First-principles data

intermetallic Mg2GdCu (#139), using the Mg2GdAg cell parameters; GGA-PBEsol; compression modulus 39 GPa
Si2CO6 (#5), (001)-plane biaxial strain: +1.5%, cell clamped out of plane; LDA; computed minimum direct energy gap 6.114 eV
Lu6P2SbAs3 (#8); GGA-PBEsol; enthalpy of formation -1.4 eV/atom
AgLa2O3H (#71); WC; average DOS within approximately ±0.2 eV of the Fermi level 0.106 states/eV per atom
C8H12N4 (P-1); r2SCAN+D3(BJ); me* 3.64 m0
C18H14O2S2 (#2), P = 4 GPa; r2SCAN+D3(BJ)-ATM; cell volume per atom 9 Å^3/atom [observed: C18H14O2S2 (P-1) at ambient pressure: volume = 10.94 Å³/atom (293 K, diffraction)]
intermetallic TaCoNi (#63); r²SCAN; θD^el 386.5 K
MgZn4SSe4 (#160); WC; orientationally averaged effective hole mass (harmonic average) 0.318 m0
platinum gold telluride Pt2AuTe6 (#162); r²SCAN; average DOS within approximately ±0.2 eV of the Fermi level 0.464 states/eV per atom
Mg2TiSiN4 (#31), under biaxial strain of +1.5% in the (001) plane; PET-MAD-S 1.6 (machine-learned potential); cell volume per atom 12 Å^3/atom
LiCdPS4 (#82); HSE; computed electronic band gap 4.1 eV
HfPdPb (F-43m); LDA (remark: without LO-TO splitting); ω_max(Γ) 185 cm-1